Simulation summary

## ScInGaAlO6 [R3, rhombohedral], neutral In on the Ga site, 40-site supercell
PBE results
calculated width of the largest electronic gap close to EF: 3.071 eV
calculated HOMO-LUMO gap: 3.071 eV

## sillimanite (Al2SiO5) [Pnma, orthorhombic], Y replacing Al (6-fold site), 1 out of 8
HSE06@PBE results
calculated width of the largest electronic gap close to EF: 6.705 eV
calculated HOMO-LUMO gap: 6.705 eV
experiment: undoped Al2SiO5 (Pnma): band gap 9.1 eV (single crystal, XPS valence edge plus core-level electron energy loss onset)

## Al2B3N5 [Cm, monoclinic], Sn replacing Al (site 1 of 2), 1 out of 6
SCAN results
calculated width of the largest electronic gap close to EF: 2.875 eV
calculated HOMO-LUMO gap: 0.000 eV

## ordered GaP0.5As0.5 [P2, monoclinic], neutral Ga vacancy (site 4 of 4), 32-site supercell
LDA results
calculated width of the largest electronic gap close to EF: 0.833 eV
calculated HOMO-LUMO gap: 0.000 eV
experiment: undoped GaP0.5As0.5 (alloy, F-43m): band gap 2.05 eV

## ordered MoS1.5Se0.5 [Pmm2, orthorhombic]
r²SCAN+rVV10 results
calculated width of the largest electronic gap close to EF: 0.832 eV
calculated HOMO-LUMO gap: 0.832 eV
experiment: MoS1.5Se0.5 (alloy, P63/mmc): optical gap 1.79 eV (1 layer, photoluminescence)

## NaLiNb2O6 [R3], neutral O vacancy (3-fold site), 40-atom cell
HSE06 results
calculated width of the largest electronic gap close to EF: 3.726 eV
calculated HOMO-LUMO gap: 0.584 eV

## ordered AlP0.25As0.75 [Amm2, orthorhombic], neutral As self-interstitial, 64-site supercell
r2SCAN results
calculated width of the largest electronic gap close to EF: 1.103 eV
calculated HOMO-LUMO gap: 0.000 eV

## sperrylite (PtAs2), Co replacing Pt, 1 out of 8
r²SCAN+rVV10 results
calculated width of the largest electronic gap close to EF: 0.291 eV
calculated HOMO-LUMO gap: 0.000 eV
experiment: undoped PtAs2 (Pa-3): band gap 0.8 eV (polycrystal, thermal gap, approximate, sintered sample, from 700-1000 K data, resistivity vs temperature)

## GaAl2N3 [P3m1, trigonal], P replacing N (site 5 of 6), 1 out of 24
HSE06@PBE results
calculated width of the largest electronic gap close to EF: 2.805 eV
calculated HOMO-LUMO gap: 2.805 eV
experiment: GaAl2N3 (alloy, P63mc): band gap 4.87 eV (film, optical transmittance and reflectance)

## SrLuCuS3 [Cmcm, orthorhombic], neutral Lu vacancy, 36-site supercell
PBEsol results
calculated width of the largest electronic gap close to EF: 1.378 eV
calculated HOMO-LUMO gap: 0.000 eV

## Cu2ZnGeSe4 [I-4, tetragonal], Ag replacing Cu (site 1 of 2), 1 out of 8
PBE0 results
remark: doubtful: the step to a band edge, which was taken from another method's bands, may not hold here
calculated width of the largest electronic gap close to EF: 1.722 eV
calculated HOMO-LUMO gap: 1.722 eV
experiment: undoped Cu2ZnGeSe4 (I-4): band gap 1.38 eV (powder, diffuse reflectance)

## AuLaO2 [P63/mmc], Mg substituting for La, 1 in 8
PBEsol results
remark: doubtful: the moment doesn't fit the electron count, so bands are partly filled on this k-mesh
calculated width of the largest electronic gap close to EF: 2.296 eV
calculated HOMO-LUMO gap: 0.000 eV